Computed values

Formula & Symmetry & Functional & Remark & Result & lab value \\
\hline
rhombohedral Zr2Mn3Ir & R-3m, No. 166 & DFT (r2SCAN) & the magnetic order is undecided & largest atomic moment 3.21 μB; magnetisation 0.29 T; size of the spin polarisation at Fermi level 15 %; lead of parallel spins over the best other order -9 meV per magnetic atom & - \\
rhombohedral ZnCrTi(PO4)3 & R3c, No. 161 & r2SCAN+U & the magnetic order is undecided & largest atomic moment 2.38 μB; magnetisation 0.16 T; lead of parallel spins over the best other order 0.0 meV per magnetic atom & - \\
tetragonal V3Se & I-42m, No. 121 & DFT (r2SCAN) & the magnetic order is undecided & largest atomic moment 0.24 μB; magnetisation 0.08 T; size of the spin polarisation at Fermi level 31 %; lead of parallel spins over the best other order 1 meV per magnetic atom & - \\
EuIr4In2Ge4 & I-42m & DFT (r2SCAN) & - & largest atomic moment 6.80 μB; magnetisation 0.00 T; lead of parallel spins over the best other order -5 meV per magnetic atom & - \\
monoclinic LiFeGe2O6 & C2/c, No. 15 & r2SCAN+U & - & largest atomic moment 3.98 μB; magnetisation 0.00 T; lead of parallel spins over the best other order -10 meV per magnetic atom & LiFeGe2O6 (P21/c): ordered moment 4.48 μB (for Fe, at 1.5 K, by neutron diffraction) \\
tetragonal FeCuAl & P4/nmm, No. 129 & DFT (r2SCAN) & - & largest atomic moment 2.48 μB; magnetisation 0.73 T; size of the spin polarisation at Fermi level 33 %; lead of parallel spins over the best other order 9 meV per magnetic atom & - \\
monoclinic V2F7 & C2/c, No. 15 & r2SCAN+U & - & largest atomic moment 1.52 μB; magnetisation 0.00 T; lead of parallel spins over the best other order -2 meV per magnetic atom & - \\
HoFe3B2 & P6/mmm & r2SCAN+rVV10 & 4f moments left out & largest atomic moment 2.23 μB; magnetisation 0.00 T; size of the spin polarisation at Fermi level 0.00 %; lead of parallel spins over the best other order -15 meV per magnetic atom & - \\
orthorhombic DyTcFe & Imma, No. 74 & DFT (r2SCAN) & 4f moments left out & largest atomic moment 2.80 μB; magnetisation 0.00 T; size of the spin polarisation at Fermi level 0.00 %; lead of parallel spins over the best other order -4 meV per magnetic atom & - \\
monoclinic NiCoS4 & P21/c, No. 14 & DFT (r2SCAN) & - & largest atomic moment 1.27 μB; magnetisation 0.13 T; size of the spin polarisation at Fermi level 100 %; lead of parallel spins over the best other order -24 meV per magnetic atom & - \\
hexagonal Mn5Si3 & - & DFT (r2SCAN) & - & largest atomic moment 3.25 μB; magnetisation 1.62 T; size of the spin polarisation at Fermi level 8 %; lead of parallel spins over the best other order 88 meV per magnetic atom & ordered moment 2.3 μB (for Mn, the largest of the sites' moments) \\
Ce2In3Ge3 & Pmmm & DFT (r2SCAN) & - & largest atomic moment 0.80 μB; magnetisation 0.00 T; size of the spin polarisation at Fermi level 0.00 %; lead of parallel spins over the best other order -8 meV per magnetic atom & - \\
La2GdO3 & P-3m1 & DFT (r2SCAN) & - & largest atomic moment 6.88 μB; magnetisation 0.00 T; size of the spin polarisation at Fermi level 0.00 %; lead of parallel spins over the best other order -13 meV per magnetic atom & - \\
In2V2O7 & Fd-3m & r2SCAN+U & - & largest atomic moment 0.82 μB; magnetisation 0.20 T; lead of parallel spins over the best other order 3 meV per magnetic atom & - \\
cubic CoPbGe & F-43m, No. 216 & DFT (r2SCAN) & - & largest atomic moment 0.80 μB; magnetisation 0.00 T; size of the spin polarisation at Fermi level 0.00 %; lead of parallel spins over the best other order -7 meV per magnetic atom & - \\
orthorhombic YRuO3 & Pnma, No. 62 & DFT (r2SCAN) & - & largest atomic moment 0.58 μB; magnetisation 0.00 T; lead of parallel spins over the best other order -9 meV per magnetic atom & ordered moment 0.33 μB (for Ru, 1.7 K, neutron powder diffraction) \\
antiperovskite Ca3GeN & - & DFT (r2SCAN) & - & largest atomic moment 0.30 μB; magnetisation 0.06 T; size of the spin polarisation at Fermi level 44 %; lead of parallel spins over the best other order 8 meV per magnetic atom & - \\
triclinic LiV4O5F7 & P1, No. 1 & r2SCAN+U & the magnetic order is undecided & largest atomic moment 0.81 μB; magnetisation 0.24 T; lead of parallel spins over the best other order 1 meV per magnetic atom & - \\
monoclinic Sr2RuTaO6 & P21/c, No. 14 & DFT (r2SCAN) & - & largest atomic moment 0.61 μB; magnetisation 0.09 T; lead of parallel spins over the best other order 17 meV per magnetic atom & - \\
orthorhombic Na2MnS2 & Ibam, No. 72 & r2SCAN+rVV10 & - & largest atomic moment 3.94 μB; magnetisation 0.00 T; lead of parallel spins over the best other order -296 meV per magnetic atom & - \\
tetragonal SrY4Mg5 & P4/mmm, No. 123 & DFT (r2SCAN) & the magnetic order is undecided & largest atomic moment 0.13 μB; magnetisation 0.01 T; size of the spin polarisation at Fermi level 4 % & - \\
skutterudite BaFe4Sb12 & - & DFT (r2SCAN) & - & largest atomic moment 1.48 μB; magnetisation 0.00 T; size of the spin polarisation at Fermi level 0.00 %; lead of parallel spins over the best other order -44 meV per magnetic atom & - \\
orthorhombic CrP & Pnma, No. 62 & DFT (r2SCAN) & - & largest atomic moment 2.33 μB; magnetisation 0.00 T; size of the spin polarisation at Fermi level 0.00 %; lead of parallel spins over the best other order -73 meV per magnetic atom & - \\
Ni7Pt & Fm-3m & DFT (r2SCAN) & - & largest atomic moment 0.92 μB; magnetisation 0.72 T; size of the spin polarisation at Fermi level 73 %; lead of parallel spins over the best other order 65 meV per magnetic atom & - \\
trigonal Li2UCl6 & P-31m, No. 162 & DFT (r2SCAN) & the magnetic order is undecided & largest atomic moment 1.89 μB; magnetisation 0.11 T; lead of parallel spins over the best other order 0.0 meV per magnetic atom & - \\
cubic Mg3NiO4 & Pm-3m, No. 221 & DFT (r2SCAN) & - & largest atomic moment 1.56 μB; magnetisation 0.00 T; lead of parallel spins over the best other order -209 meV per magnetic atom & - \\
Co2CuGe2 & P-6m2 & OFR2 & the magnetic order is undecided & largest atomic moment 0.92 μB; magnetisation 0.00 T; size of the spin polarisation at Fermi level 0.00 %; lead of parallel spins over the best other order -3 meV per magnetic atom & - \\
hexagonal Pa2ZnAl3 & P63/mmc, No. 194 & DFT (r2SCAN) & the magnetic order is undecided & largest atomic moment 0.45 μB; magnetisation 0.12 T; size of the spin polarisation at Fermi level 27 %; lead of parallel spins over the best other order 0.0 meV per magnetic atom & - \\
α-MnAs & P63/mmc, No. 194 & DFT (r2SCAN) & - & largest atomic moment 3.73 μB; magnetisation 1.23 T; size of the spin polarisation at Fermi level 8 %; lead of parallel spins over the best other order 74 meV per magnetic atom & ordered moment 3.4 μB (NiAs type, for Mn), saturation magnetisation 1.09 T (low temperature, T to 0 K) \\
Nb4FeSi & P4/mcc & DFT (r2SCAN) & - & largest atomic moment 1.86 μB; magnetisation 0.00 T; size of the spin polarisation at Fermi level 0.00 %; lead of parallel spins over the best other order -19 meV per magnetic atom & - \\
monoclinic RaMn2O(PO4)2 & C2, No. 5 & r2SCAN+U & the magnetic order is undecided & largest atomic moment 3.26 μB; magnetisation 0.48 T; lead of parallel spins over the best other order 0.0 meV per magnetic atom & - \\
CaNi3 & R-3m & r2SCAN+rVV10 & the magnetic order is undecided & largest atomic moment 0.50 μB; magnetisation 0.21 T; size of the spin polarisation at Fermi level 52 %; lead of parallel spins over the best other order 2 meV per magnetic atom & - \\